First-principles data

## F-43m InSb(110) deposited on Pnma SnSe(100), fit 2
r2SCAN+rVV10 with HSE06 band edges results
valence band offset Ev(InSb) − Ev(SnSe): -0.0633 eV

## interface between Pb(001) and MgO(001)
r2SCAN+rVV10 with HSE06 band edges results
n-type Schottky barrier: 3.88 eV

## Sn(100) on CaF2(111) (fluorite structure)
r2SCAN+rVV10 results
remark: this method failed a lab check: a work of adhesion's change between two substrates
work of separation (WoS): 0.280 J/m^2
min(W_sep, 2γ_metal): 0.283 J/m^2
Young–Dupré contact angle: 122 deg

## P-3m1 Ba3MgNb2O9(0001) deposited on Pm-3m KMnF3(111)
r2SCAN+rVV10 with HSE06 band edges results
valence band offset Ev(Ba3MgNb2O9) − Ev(KMnF3): -0.0276 eV
conduction band offset Ec(Ba3MgNb2O9) − Ec(KMnF3): -0.846 eV

## 2D heterostructure PtSeTe/ZrNBr
HSE06 with r2SCAN's spin-orbit shift results
calculated energy gap of ZrNBr: 2.58 eV
calculated energy gap of PtSeTe: 1.13 eV

## Ta3Ca gate on a-HfO2
r2SCAN results
remark: a learned potential made the glass; this method failed a lab check: effective work function on HfO₂
effective work function: 3.36 eV

## Fm-3m NaH(100) covered by P6_3/mmc Tb(10-11)
r2SCAN+rVV10 results
remark: this method failed a lab check: work of separation
work of interfacial separation: 0.931 J/m^2

## InxGa1−xAs (x = 0.125)/Al0.75Ga0.25As0.875Sb0.125 interface, coherently strained to (001)-oriented GaAs
HSE06+SOC results
conduction band offset Ec(Al0.75Ga0.25As0.875Sb0.125) − Ec(In0.125Ga0.875As): 0.324 eV
valence band offset Ev(In0.125Ga0.875As) − Ev(Al0.75Ga0.25As0.875Sb0.125): 0.215 eV
calculated energy gap of In0.125Ga0.875As: 1.09 eV
calculated energy gap of Al0.75Ga0.25As0.875Sb0.125: 1.63 eV

## 2D heterostructure Ca(OH)2/MoS2
HSE06 with r2SCAN's spin-orbit shift results
calculated energy gap of MoS2: 2.07 eV
calculated energy gap of Ca(OH)2: 5.13 eV

## In0.125Ga0.875Sb/In0.1875Al0.3125Ga0.5As0.375Sb0.625 on GaSb(001)
HSE06+SOC results
conduction band offset Ec(In0.1875Al0.3125Ga0.5As0.375Sb0.625) − Ec(In0.125Ga0.875Sb): -0.00670 eV
valence band offset Ev(In0.125Ga0.875Sb) − Ev(In0.1875Al0.3125Ga0.5As0.375Sb0.625): 0.323 eV
calculated energy gap of In0.125Ga0.875Sb: 0.453 eV
calculated energy gap of In0.1875Al0.3125Ga0.5As0.375Sb0.625: 0.769 eV

## P-6m2 WC(10-10) deposited on Pm-3m Ca3PN(100), fit 2
r2SCAN+rVV10 with HSE06 band edges results
remark: this method failed a lab check: a barrier's change between two metals on one substrate
n-type Schottky barrier: 0.855 eV
p-type Schottky barrier: 0.764 eV

## F-43m ZnSe(100) deposited on P6_3/mmc CuScO2(11-20)
r2SCAN+rVV10 with HSE06 band edges results
valence band offset Ev(ZnSe) − Ev(CuScO2): 0.390 eV
conduction band offset Ec(ZnSe) − Ec(CuScO2): -0.921 eV

## R-3m RbTmO2(0001) on R3m InSe(0001)
r2SCAN+rVV10 results
work of interfacial separation: 0.297 J/m^2
minimum distance across the interface d_min: 3.64 Å
interfacial dipole: -2.65 eV

## Pm-3m TmIn3(100) deposited on F-43m LiAlSi(110)
r2SCAN+rVV10 with HSE06 band edges results
remark: this method failed a lab check: a barrier's change between two metals on one substrate; 4f levels left out
n-type Schottky barrier: 0.117 eV
p-type Schottky barrier: 0.346 eV

## Y5Tl2Al2 (Cmce)
r2SCAN results
density: 6.06 g/cc
decomposition energy (negative if stable): 55 meV atom⁻¹
atomization energy per atom: 3.99 eV per atom
D(EF): 0.76 per eV per atom

## P-3m1 Ag2F(10-10) covered by I4/mmm Hf3Te2(001)
r2SCAN+rVV10 results
work of interfacial separation: 0.652 J/m^2
minimum distance across the interface d_min: 2.79 Å
Φ(Hf3Te2) − Φ(Ag2F): -0.887 eV

## ZrAs (Fm-3m)
r2SCAN results
volume per atom: 20.3 A^3/atom
experiment: ZrAs (P63/mmc): volume 20.16 Å³/atom (diffraction)

## Au(111) on ZrO2(111) (baddeleyite structure)
r2SCAN+rVV10 results
remark: this method failed a lab check: a work of adhesion's change between two substrates
work of separation (WoS): 0.660 J/m^2
min(W_sep, 2γ_metal): 0.663 J/m^2
Young–Dupré contact angle: 117 deg

## Zn3BeSe4 (P-43m), (100) surface
r2SCAN results
specific surface energy: 0.66 J/m^2

## Immm V3B4(001) on R-3m RbLuS2(10-14)
r2SCAN+rVV10 results
remark: this method failed a lab check: work of separation
work of interfacial separation: 1.34 J/m^2

## Pnma CaH2(011) covered by P6_3/m Si3N4(10-10)
r2SCAN+rVV10 results
work of interfacial separation: 1.97 J/m^2
minimum distance across the interface d_min: 1.54 Å
interfacial dipole: 2.49 eV

## P6_3mc InN(0001)B deposited on Fm-3m SrF2(111), fit 2
r2SCAN+rVV10 with HSE06 band edges results
valence band offset Ev(InN) − Ev(SrF2): 4.47 eV
conduction band offset Ec(InN) − Ec(SrF2): -3.91 eV

## Pm-3m HoHg(110) deposited on R-3c IrF3(01-12)
r2SCAN+rVV10 with HSE06 band edges results
remark: this method failed a lab check: a barrier's change between two metals on one substrate; 4f levels left out
n-type Schottky barrier: 1.92 eV
p-type Schottky barrier: 1.31 eV

## InxAl1−xP (x = 0.875)/In0.75Ga0.25As0.6875P0.3125 interface, coherently strained to (001)-oriented AlP0.4375Sb0.5625
HSE06+SOC results
conduction band offset Ec(In0.75Ga0.25As0.6875P0.3125) − Ec(In0.875Al0.125P): -0.439 eV
valence band offset Ev(In0.875Al0.125P) − Ev(In0.75Ga0.25As0.6875P0.3125): -0.419 eV
calculated energy gap of In0.875Al0.125P: 1.62 eV
calculated energy gap of In0.75Ga0.25As0.6875P0.3125: 0.765 eV